Calculated properties

Crystal & Space group & System & observed & Theory & Remark & Result \\
\hline
trigonal HfSeTe & P3m1, No. 156 & - & - & PBE+D3(BJ) & - & density of states within about 0.2 eV of the Fermi energy 0.217 states/eV per atom; mean magnitude of the group velocity on the Fermi surface 4.180 10⁵ m/s; modulus of rigidity (Hill average) 23.86 GPa; isotropic Young's modulus in the Voigt–Reuss–Hill (VRH) scheme 57.30 GPa; elastic stiffness c11 87.91 GPa; elastic stiffness c12 15.62 GPa \\
CdZnO2 & R3m & on the lattice of MgZnO2 & - & mBJ & - & theoretical bandgap 1.54 eV \\
tetragonal Pt$_6$ZnSn & P4/mmm, No. 123 & - & - & MACE-MPA-0 (machine-learned potential) & - & ΔH$_f$ -0.37 eV/atom \\
2H-BaMnO3 & P63/mmc & - & - & LDA+U & not the ground state & net magnetization 0.60 μB per atom \\
tetragonal LiSr$_2$CoN$_2$ & P4$_2$/mnm, No. 136 & spins ferromagnetic & - & DFT (PBE) & - & largest on-site spin moment 1.532 μB \\
orthorhombic Al$_2$PSb & Ima2, No. 46 & - & - & SevenNet-0 (machine-learned potential) & - & atomic volume 24.8 Å^3/atom \\
cubic LiPbTiH$_6$ & F$\bar{4}$3m, No. 216 & +2% biaxial strain in the (001) plane & - & DFT (PBE) & - & density 4.146 g/cm3; average nearest-neighbor distance 1.933 Å; shortest Li–neighbor distance in the first coordination shell 1.862 Å; longest center-to-vertex distance in the Li coordination polyhedron 1.965 Å; relative change in the (001) interplanar spacing -1.261 % \\
Pb2CoZnS4 & P4/mmm & - & - & HSEsol & - & largest on-site spin moment 1.058 μB \\
η2-AlCu & - & +4.5% uniaxial strain along [001] & unstrained AlCu (η, C2/m): density = 5.31 g/cm³ & r2SCAN meta-GGA & - & a 12.12 Å; b 4.016 Å; cell parameter along the c axis 7.163 Å; density 5.362 g/cm3; average nearest-neighbor distance 2.462 Å; shortest Al–neighbor distance in the first coordination shell 2.382 Å \\
CaCu5-type SrPt$_5$ & - & - & density = 16.14 g/cm³ (Cu5Ca type), a = 5.397, c = 4.364 Å (diffraction) & DFT (PBEsol) & - & density 16.07 g/cm3; average nearest-neighbor distance 2.748 Å; a 5.406 Å; cell parameter along the c axis 4.341 Å; mean bond length between the Sr site and its 18 nearest neighbours 3.351 Å \\
defect chalcopyrite HgGa$_2$Se$_4$ & I$\bar{4}$, No. 82 & +0.75% uniaxial strain along [001] & unstrained HgGa2Se4 (thiogallate, I-4): smallest direct gap = 1.95 eV (300 K, optical) & HSE06@PBE & - & theoretical minimum direct band gap 1.793 eV \\
PbSnO$_2$ & - & 2D form & - & WC & doubtful & CBM depth below vacuum 3.12 eV \\
rock-salt HfN & Fm$\bar{3}$m, No. 225 & - & volume = 11.53 Å³/atom (diffraction) & DFT (PBE) & - & atomic volume 11.7 Å^3/atom \\
Ti$_2$SSe$_3$ & - & 2D form, -1.5% uniaxial strain in its plane, at right angles to a shortest lattice vector & - & DFT (PBE) & - & E$_{vac}$ − E$_F$ 5.27 eV \\
HfSiN2 & P-6m2 & - & - & PET-OMat-S (machine-learned potential) & - & elastic stiffness c11 162.4 GPa; elastic stiffness c12 213.3 GPa; elastic stiffness c13 97.17 GPa; elastic stiffness c33 497.6 GPa; elastic stiffness c44 -723.2 GPa \\
IrCo2Pt & I-4m2 & - & - & DFT (PBEsol) & - & atomic volume 12.5 Å^3/atom \\